Simulation summary

According to PBEsol+DMFT, Sc3Fe2Co6Ni [R-3m] has a largest screened d-shell local moment in the paramagnetic phase of 1.578 Bohr magnetons, a max. d-shell μ_inst of 2.252 Bohr magnetons and a quasi-particle mass in units of the bare band mass of 2.365.
At the rVV10 level, vanadium nickel telluride (VNi₂Te₆) [C2/m] shows a unit-cell parameter a of 12.54 Å, a lattice parameter b of 3.798 Å, a c lattice constant of 10.87 Å, a density ρ of 6.598 g cm⁻³, a nearest-neighbor distance averaged over all atoms of 2.626 Å and a β angle of the conventional unit cell of 114.7 degrees.
According to WC, the Ni-Zn-In compound Ni₆ZnIn [P6̄m2] (ferromagnetic) has an electronic DOS in a window of about ±0.2 eV centered on the Fermi energy of 1.204 states/eV per atom, an electron spin polarization in an energy window around E_F of -46.59 % and a maximum site-projected spin moment of 0.255 Bohr magnetons.
At the vdW-DF-cx level, hafnium platinum sulfide (HfPtS₄) [C2/m] (remark: doubtful) shows a hole conductivity effective mass (directional harmonic mean) of 0.883 m_e.
According to optB86b-vdW, the V-Mn-Cu compound V₅Mn₄Cu [P4/mmm] (under 9 GPa pressure) has an electronic DOS in a window of about ±0.2 eV centered on the Fermi energy of 0.562 states/eV per atom.
According to OFR2, iron silicide (Fe₂Si) [P3̄m1] has a calculated E_g of 0.00 eV.
According to r2SCAN, Fe2CrMn [Fm-3m] (remark: doubtful) has a mean atomic volume of 12.3 Å³/atom.
At the HSE06 level, the Zr-Ti-Co-Cu compound Zr₂TiCo₃Cu₆ [Fmmm] (+0.8% equibiaxial strain in (001)) shows an electronic DOS in a window of about ±0.4 eV centered on the Fermi energy of 0.250 states/eV per atom, a strain energy per atom of 1.239 meV atom⁻¹ and an average in-plane stress (tensile positive) of 1.829 GPa.
At the HSE06 level, X2-Y₂SiO₅ (+1% equibiaxial strain in (010)) shows a calculated E_g of 6.46 eV. In experiments on unstrained Y2SiO5 (C2/c), the optical gap is 6.69 eV (8 K).
At the PET-OMAD-S (machine-learned potential) level, MgZnGe [P63/mmc] shows an enthalpy of formation of -0.07 eV per atom.
At the PET-MAD-S 1.6 (machine-learned potential) level, niobium boride (Nb₃B₄) [Immm] (+0.8% equibiaxial strain in (010)) shows a mean atomic volume of 10.6 Å³/atom. When unstrained Nb3B4 (Immm) is measured, the volume is 10.97 Å³/atom (diffraction).
At the SevenNet-0+D3(BJ) (machine-learned potential) level, Ga₆Te₂Se₃S [P3m1] shows a softest optical mode frequency at q = 0 (negative if unstable) of 14.93 cm⁻¹.
According to HSE06, the Co-Ni-Pt compound Co₄Ni₅Pt [Amm2] (sheared by +1.8% between the [100] and [001] axes) (remark: doubtful: the cells may be in different spin or electronic states, so their differences needn't come from the stated change) has a net magnetization of 1.24 μ_B/atom.
According to PBEsol, yttrium iridium telluride (Y₄IrTe₃) [Cmmm] (Cmmm configuration) has a calculated E_g of 0.00 eV.
At the r2SCAN level, SrCu₂GeS₄ [P3₂21] (remark: doubtful: two programs disagree under PBEsol) shows an absorption index k at 589 nm of 0.323.
According to PBEsol, calcium magnesium germanide (Ca₃MgGe₆) [Pm] has an electronic DOS in a window of about ±0.2 eV centered on the Fermi energy of 0.169 states/eV per atom.
According to PBEsol, thallium zinc tin selenide (Tl₂ZnSnSe₄) [I4̄2m] has a bulk modulus B of 31 GPa.
At the r2SCAN level, lithium bismuth niobium oxide (LiBi₄Nb₃O₁₄) [C2/c] (sheared by +1.5% between the [001] and [010] axes) shows a hole conductivity effective mass (directional harmonic mean) of 1.287 m_e, a strain energy per atom of 0.521 meV atom⁻¹ and a tangential stress of 0.805 GPa.
According to r2SCAN, BaSrZr2As4O16 [C2/m] (+2.4% shear strain between [010] and [001]) (remark: doubtful: the differences between the cells may be largely numerical noise or rounding) has an average electron effective mass of 0.98 m_e.
At the MS1 level, ordered Ti₃Al₀.₅Ga₀.₅N [Amm2] shows an electronic DOS in a window of about ±0.2 eV centered on the Fermi energy of 0.572 states/eV per atom.
At the PBEsol level, the Mo-Al-Ir compound Mo₁₂Al₃Ir [Fm3̄] shows a calculated E_g of 0.00 eV.
According to rev-vdW-DF2, Li₂GeI₄ [I4/mmm] has an enthalpy of formation of -0.89 eV per atom.
At the r2SCAN level, the Ti-Nb-Mo-Ni compound Ti₂Nb₂MoNi [P4mm] (+3% equibiaxial strain in (110)) shows a lattice strain perpendicular to the (110) planes of -3.882 %.
According to LDA, the Nb-Mo-Co-Al compound NbMoCo₃Al₃ [Pmm2] has a net magnetization of 0.23 μ_B/atom.
According to MACE-MPA-0 (machine-learned potential), GaIn4As2Sb3 [I-4m2] (+2% uniaxial strain along [100]) has a strain energy per atom of 2.173 meV atom⁻¹ and a σ_uniaxial (tensile > 0) of 1.076 GPa.
According to sX-LDA, the Nb-Re compound Nb₂Re₇ [P3̄m1] has a calculated E_g of 0.00 eV.
According to PET-OMat-S (machine-learned potential), the Nb-W-Co compound NbWCo₃ [Cc] (remark: without LO-TO splitting) has an ω_max(Γ) of 308 cm⁻¹.
At the r2SCAN level, CsRbHg2SbP [P-3m1] shows a mean atomic volume of 35.5 Å³/atom.
At the PBEsol level, tungsten iridium oxide (WIrO₄) [Cmmm] (+1% (100) biaxial strain, out-of-plane dimension fixed) shows a calculated E_g of 0.00 eV.
According to r2SCAN, Zr2NbB6 [R-3m] has an enthalpy of formation of -0.96 eV per atom.
At the PBEsol level, WAu7 [I4/mmm] shows an electronic DOS in a window of about ±0.2 eV centered on the Fermi energy of 0.685 states/eV per atom.
According to r2SCAN, the Ti-Os-Fe-Al compound TiOsFeAl [F4̄3m] (remark: without LO-TO splitting) has an ω_max(Γ) of 338 cm⁻¹.